optPBE-vdW predicts that CdAs2 (space group I4122, no. 98) (ε_biax = -4.5% in the (110) plane, all other strains zero) has a computed min. direct gap of 0.826 eV.
DFT-HSE06 gives OsC4O4 (space group Ibam, no. 72) a computed min. direct gap of 3.267 eV.
HISS+SOC gives AlGaBeTe4 (space group I-4, no. 82) (+1.6% biaxial strain parallel to (001)) a computed min. direct gap of 2.333 eV, an E(ε) − E(0) of 3.093 meV atom⁻¹ and an average in-plane stress (tensile positive) of 1.054 GPa.
DD-RSH-CAM gives r-BN (space group R3m, no. 160) (ε_biax = +1.5% in the (0001) plane, all other strains zero) a computed min. direct gap of 7.152 eV. In experiments on BN (hexagonal (layered), P63/mmc), the smallest direct gap is 6.42 eV (film, 300 K, photocurrent excitation spectroscopy).
MGGAC predicts that Ba2LaNbO6 (space group I4/m) (+1.6% uniaxial strain along [100]) has a computed min. direct gap of 3.854 eV.
r²SCAN+D4 gives CdSiN2 (space group I-42d, no. 122) (2 GPa) a computed min. direct gap of 2.858 eV.
LC-ωPBE gives AlSc3N4 (space group Pm-3m, no. 221) (4 GPa) a computed min. direct gap of 6.292 eV.
DFT-HSE06 gives CdNaKTe2 (space group I-4m2, no. 119) a computed min. direct gap of 1.753 eV.